Formula & Symmetry & System & Theory & Result & measured \\
\hline
Nb1 S4 Ti1 & #187 & [11-20]–[1-100] shear strain: +1.12% & LDA & electronic DOS in a window of about ±0.2 eV centered on the Fermi energy 0.535 states/eV per atom; elastic strain energy 0.444 meV atom⁻¹; τ 0.698 GPa & - \\
Ge1 O8 Zr3 & #121 & (001)-plane biaxial strain: +2.4% & rigid-ion Morse (force field) & volume per atom 12 A^3/atom & unstrained Ge1 O8 Zr3 (I-42m): volume 10.91 Å³/atom (diffraction) \\